Simulation summary

With LDA, we obtain for Hf6C5 (space group C2/m) (+0.8% biaxial strain in the (001) plane) a density of states N(E) averaged over approximately EF ± 0.4 eV of 0.231 states/eV per atom, an E(ε) − E(0) of 2.606 meV atom⁻¹ and a mean in-plane normal stress in the tension-positive convention of 3.836 GPa.
With PBE, we obtain for FePtNi6 (space group Pmm2) (-1.5% biaxial strain in the (001) plane) a mean atomic volume of 11.5 Å3/atom.
Calculations on HfZrN (space group Cmmm) (+1% uniaxial strain along [010]) with PET-OMat-S (machine-learned potential) (remark: without LO-TO splitting) yield a highest-frequency Γ mode without LO–TO splitting of 511 cm-1.
With PBE+rVV10L, we obtain for TiSnPtSe6 (space group Cm) (remark: doubtful: the gap is so narrow that the bands may be crossed or inverted) a calculated lowest direct band-gap energy E_dir of 0.167 eV.
Calculations on ordered SnS1.25Se0.75 (space group P3m1) (+3% biaxial strain in the (0001) plane, other dimensions held) with HSE03 yield a calculated lowest direct band-gap energy E_dir of 1.239 eV. In experiments on unstrained SnS1.25Se0.75 (alloy, P-3m1), the optical gap is 1.71 eV (300 K, piezoreflectance).
Calculations on SrCaTi2O6 (space group I-42m) (+1% uniaxial strain along [110], other dimensions held) with r2SCAN yield a calculated lowest direct band-gap energy E_dir of 2.540 eV.
Calculations on YScV2Si4S4 (space group I4mm) (+1.6% biaxial strain in the (001) plane) with PBEsol yield a density of states N(E) averaged over approximately EF ± 0.4 eV of 0.462 states/eV per atom, an E(ε) − E(0) of 6.320 meV atom⁻¹ and a mean in-plane normal stress in the tension-positive convention of 4.103 GPa.
Calculations on Se (space group P3_121) with LDA yield an elastic stiffness c33 of 116.7 GPa, an elastic stiffness c44 of 49.62 GPa and a VRH Poisson's ratio of 0.224. Measurements on it find a C33 of 74.1 GPa, a C44 of 14.9 GPa (hexagonal, single crystal, 300 K) and a Poisson's ratio of 0.27 (from measured elastic constants, ultrasonic).
With PBE, we obtain for L12 Fe3Pt (at 3 GPa) a frequency of the lowest Γ-point optical mode (negative values denote imaginary frequencies) of 133.1 cm-1.
With SevenNet-l3i5 (machine-learned potential), we obtain for monoclinic NiWO4 (+2% uniaxial strain along [100]) (remark: not the ground state) an E(ε) − E(0) of 1.771 meV atom⁻¹ and a uniaxial stress σ (positive in tension) of 2.542 GPa.
Calculations on ordered Zr0.25Ti0.75O2 (space group P1) with PBE yield a calculated energy band gap of 2.31 eV.
With PBEsol, we obtain for HfGeSi4N8 (space group Pm) (+0.75% uniaxial strain along [010]) an E(ε) − E(0) of 0.752 meV atom⁻¹ and a uniaxial stress σ (positive in tension) of 2.851 GPa.
Calculations on BaAu2PbO4 (space group C2/m) (-0.75% biaxial strain in the (001) plane) with PBE yield a density of states N(E) averaged over approximately EF ± 0.2 eV of 0.165 states/eV per atom, an E(ε) − E(0) of 0.616 meV atom⁻¹ and a mean in-plane normal stress in the tension-positive convention of -0.711 GPa.
Calculations on tetragonal BaTiO3 (space group P4mm) (-2% uniaxial strain along [100]) with r2SCAN yield a mean atomic volume of 12.9 Å3/atom. Experimentally, unstrained BaTiO3 (P4mm) has a volume of 12.81 Å³/atom (298 K, diffraction).
With PBE, we obtain for TlIn3SbBi3 (space group Amm2) (+3% biaxial strain in the (001) plane, other dimensions held) a density of states N(E) averaged over approximately EF ± 0.2 eV of 0.389 states/eV per atom, an E(ε) − E(0) of 13.87 meV atom⁻¹ and a mean in-plane normal stress in the tension-positive convention of 2.175 GPa.
Calculations on Ta2Nb2VN5 (space group Imm2) (at 2 GPa) with PBEsol yield a mean atomic volume of 10.1 Å3/atom.